DFT results

PET-OMat-S (machine-learned potential) predicts that rhombohedral Ba2 Bi1 Br1 (space group R3̄m, No. 166) (under biaxial strain of -1% in the (0001) plane) has a total energy per atom referenced to zero strain of 1.151 meV per atom and a direction-averaged in-plane stress σip (positive for tension) of -0.412 GPa.
DFT (PBEsol) gives cubic Nb1 Ru1 (space group Pm3̄m, No. 221) (lattice parameters set to VRu values) a DOS near EF (about ±0.2 eV) of 1.151 states/eV per atom, a mean Fermi speed of 4.255 10⁵ m/s, an elastic constant C11 of 390.6 GPa, an elastic constant C12 of 532.4 GPa and an elastic constant C44 of 145.3 GPa.
r2SCAN meta-GGA gives CuSnCl3 (space group Pm) an E_form of -0.87 eV atom⁻¹.
r2SCAN-L predicts that trigonal Au1 Ni2 (space group P3̄m1, No. 164) (lattice parameters set to Rh₂Au values) has a DOS near EF (about ±0.2 eV) of 1.140 states/eV per atom, a mean Fermi speed of 2.934 10⁵ m/s, a spin polarization near the Fermi level of -69.83 % and a maximum spin magnetic moment on a single atom of 0.761 Bohr magnetons.
Experiment gives O3 W1 (P21/c) at ambient pressure an electron mass of 0.9 m_e (298 K, approximate value). MN12-SX gives cubic O3 W1 (space group Pm3̄m, No. 221) (under an applied pressure of 5 GPa) (remark: doubtful) a conduction-band effective mass of 0.26 m_0.
PET-MAD-S 1.6 (machine-learned potential) gives rhombohedral Al5 As2 N2 P1 (space group R3m, No. 160) a modulus of rigidity (Hill average) of 50.74 GPa, a VRH Young's modulus of 129.7 GPa, an elastic constant C11 of 151.3 GPa, an elastic constant C12 of 57.17 GPa, an elastic constant C13 of 59.34 GPa and an elastic constant C33 of 240.1 GPa.
DFT (PBEsol) gives rhombohedral Al1 Au1 In5 N7 (space group R3m, No. 160) a volume per atom of 11.9 Å3/atom.
rev-vdW-DF2 gives Pb4H8N2S2 (space group C2/c) a harmonic mean of the directional hole effective masses of 0.685 m_0.
SevenNet-l3i5+D3(BJ) (machine-learned potential) predicts that Hf4ZrS9Se (space group P3m1) has a modulus of rigidity (Hill average) of 27.71 GPa, a VRH Young's modulus of 68.79 GPa, an elastic constant C11 of 130.5 GPa, an elastic constant C12 of 33.51 GPa, an elastic constant C13 of 15.34 GPa and an elastic constant C33 of 53.20 GPa.
In experiments on unstrained ErNiSb (F-43m), the volume is 20.55 Å³/atom (diffraction). DFT (PBEsol) gives half-Heusler ErNiSb (space group F4̄3m, No. 216) (under biaxial strain of +2% in the (110) plane) a volume per atom of 20.9 Å3/atom.
rVV10 gives monoclinic C₆H₁₂N₂O₄Sn (space group C2/c, No. 15) a modulus of rigidity (Hill average) of 3.08 GPa, a VRH Young's modulus of 8.49 GPa and a Poisson's ratio from the Hill-averaged bulk and shear moduli of 0.377.
HSE06 hybrid DFT predicts that monoclinic Cd1 Mg2 Se4 Sn1 (space group C2/m, No. 12) (under biaxial strain of +1.5% in the (010) plane) has a longest Se bond length in the first coordination shell of 2.983 Å and a relative change in the (010) interplanar spacing of -1.137 %.